Simulation summary

* Ta3ReTc2 (P-3m1): r²SCAN volume 16.0 Å³/atom
* K2TaSbO6 (R-3m, #166): r²SCAN volume 12.6 Å³/atom
* dibarium titanate (Ba2TiO4) (Fmm2, #42): r²SCAN volume 15.4 Å³/atom [observed: Ba2TiO4 (P21/c): volume = 17.61 Å³/atom (diffraction)]
* Pb2HgO3 (C2/c, #15): r2SCAN+rVV10 volume 19.8 Å³/atom